Calculated properties

DFT-HSE06 predicts that a freestanding sheet of MoSeTe (two layers, turned 180°, Se over Mo) has a calculated smallest direct gap of 1.293 eV.
r²SCAN+D3(BJ)-ATM predicts that LaScTaNbO8 [Cm] (2 + 2 superlattice) (remark: doubtful: it includes the strain energy of another functional's geometry) has a formation energy of -3.37 eV per atom.
PET-OMAD-S+D3(BJ) (machine-learned potential) gives ordered Al0.5Ga0.5P0.25As0.5Sb0.25 [Amm2] (1 + 1 superlattice) a volume of 22.9 Å³ per atom.
DFT-PBEsol predicts that Al2AsBi [P-4m2] has an elastic constant C44 of 37.77 GPa, a highest zone-centre vibration of the computed cell of 338.6 cm⁻¹, a Poisson's ratio (Hill average) of 0.272, a longitudinal speed of sound in a polycrystal of 4.292 km/s, a transverse speed of sound in a polycrystal of 2.401 km/s and an elastic Debye temperature of 264.9 K.
DFT-r2SCAN gives a freestanding sheet of BiSnSbTe4 (remark: doubtful) an electron affinity of 4.24 eV.
DFT-PBEsol predicts that ordered PdSi0.25Ge0.75 [Pm] has a formation energy of -0.53 eV per atom.
PET-OMat-S (machine-learned potential) gives Na2BiSbS3Te [Cm] (3 + 3 superlattice) a volume of 26.4 Å³ per atom.
DFT-r2SCAN gives NbHfCN [R3m] a calculated band gap of 0.00 eV.
DFT (LDA) gives orthorhombic SnSe [Pnma] a volume of 25.9 Å³ per atom. In the lab, SnSe (Fm-3m) shows a volume of 27.27 Å³/atom (diffraction).
DFT-PBE predicts that PbBrCl [P-421m] (2 + 2 superlattice) has a density of 4.812 g/cm³, a mean distance to the nearest neighbour of 2.966 Å, a lattice constant a of 6.994 Å, a lattice constant c of 9.101 Å, a mean distance from Br to its 3 nearest neighbours of 3.044 Å and a mean distance from Cl to its 3 nearest neighbours of 2.951 Å.
PBE+D3+U gives Zn2GeSe2S2 [P-42m] (2 + 2 superlattice) (remark: doubtful) an electron effective mass of 0.40 electron masses.
EAM (force field) gives NiAgCu2 [P4/mmm] a shear modulus (Hill average) of 23.34 GPa, a Young's modulus (Hill average) of 65.48 GPa, an elastic constant C11 of 127.1 GPa, an elastic constant C12 of 98.91 GPa, an elastic constant C13 of 108.6 GPa and an elastic constant C33 of 121.9 GPa.